PrMn3Te2O12 [P1, no. 1] | DFT-r2SCAN (remark: 4f moments left out; the magnetic order is undecided) | maximum local magnetic moment: 4.20 μ_B | magnetisation μ0M: 0.00 T | magnetic energy difference ΔE = E_other − EFM (lowest-energy other order): -5.5 meV per magnetic atom
Ba3N2 (barium nitride) [R-3m, no. 166] | rev-vdW-DF2 | formation enthalpy: -0.55 eV/atom [experimental value: Ba3N2 (phase not stated): formation enthalpy -90 kcal/mol (298 K)]
CsRhF4 [P4/mbm] | DFT-HSE06 | theoretical direct band gap: 2.58 eV
Fe15MoO24 [P3m1, no. 156] | r2SCAN+U | volume per atom: 10.9 Å³ per atom
BaAu2O4 [I41/a, no. 88] | r2SCAN+rVV10 | volume per atom: 15.1 Å³ per atom [experimental value: volume 15.14 Å³/atom (diffraction)]
SrCoO2 [Cmcm], element: Co | PBEsol+U+V | average linear-response Hubbard U: 7.42 eV | linear-response inter-site V averaged over the ligands: 1.29 eV | PBEsol+U+V d-orbital weight at the VBM: 22 %
MnCrWO6 [C2, no. 5] | r2SCAN+U | volume per atom: 10.4 Å³ per atom
CsCl-type cesium fluoride [Pm-3m, no. 221] | DFT-HSE06 | theoretical band gap: 7.99 eV [experimental value: CsF (Fm-3m): band gap 10.0 eV]
Cs2ReCl6 (cesium hexachlororhenate) [Fm-3m, no. 225] | r2SCAN+rVV10, quasi-harmonic to first order | mean linear thermal expansion coefficient at room temperature from r2SCAN: 40.2 ×10⁻⁶ K⁻¹ | mode-averaged Grüneisen parameter at room temperature calculated with the r²SCAN functional: 1.39
Rh3In11 [Pm, no. 6] | DFT-r2SCAN | formation enthalpy: -0.30 eV/atom
Cu5ScS4 [P-42m, no. 111] | DD-r2SCANH with spin-orbit coupling | DD-r²SCANH Eg(min. direct) − Eg(fundamental): 0.00 eV
Li2SrO2 [P-3m1, no. 164] | DFT-r2SCAN | calculated density: 3.71 g/cc | energy relative to competing phases: 71 meV/atom | energy of cohesion: 4.43 eV/atom
LaOF [P4/nmm] | DFT-HSE06 | theoretical direct band gap: 6.35 eV
BaYFe2O5 [P4/mmm] | DFT-PBE | calculated density: 5.99 g/cc | energy relative to competing phases: 86 meV/atom | energy of cohesion: 5.70 eV/atom | Fermi-level density of states: 0.56 per eV per atom
Pa2Ru2Sn [I41/amd] | DFT-r2SCAN | formation enthalpy: -0.62 eV/atom
GdPdAs [Pnma] | DFT-r2SCAN (remark: the magnetic order is undecided) | net magnetic moment μ: 2.34 μB per atom